| crystal | symmetry | case | method | V/N [Å³ per atom] | lab value |
|---|---|---|---|---|---|
| ScGaP2 | R3m | - | r²SCAN | 20.5 | - |
| AgAu2Zn | Fm-3m | - | r²SCAN | 16.6 | - |
| RhSi3SbAs2 | Cm | - | r²SCAN+rVV10 | 19.5 | - |
| NaLiZnBr4 | Pna21 | - | r²SCAN+rVV10 | 29.0 | - |
| Cs2LiAlAs2 | Ibam | - | PBEsol | 28.3 | - |
| Pt4Zn2Si | P4/mmm | - | r²SCAN | 14.8 | - |
| TiNbC2 | P63/mmc | - | PBEsol | 10.4 | - |
| ThSe3 | P21/m | - | rev-vdW-DF2 | 28.9 | - |
| Ge2SeBr2 | Cm | - | r²SCAN+rVV10 | 26.7 | - |
| NdBr3 | Cmcm | - | r²SCAN+rVV10 | 29.8 | - |
| BaTe3 | P-421m | - | r²SCAN+rVV10 | 35.2 | - |
| PoO2 | Pbcn | - | r²SCAN | 15.6 | PoO2 (Fm-3m): volume 15.33 Å³/atom (diffraction) |
| BaTiSi3O9 | P63 | - | r²SCAN | 14.1 | BaTiSi3O9 (P-6c2): volume 13.31 Å³/atom (diffraction) |
| Tl3NbTe4 | I-43m | - | r²SCAN | 36.9 | - |
| LuCd2In | P4/mmm | - | PBEsol | 22.1 | - |
| Li2Sr2Y3As3 | I4/mmm | no spin | r²SCAN+rVV10 | 31.8 | - |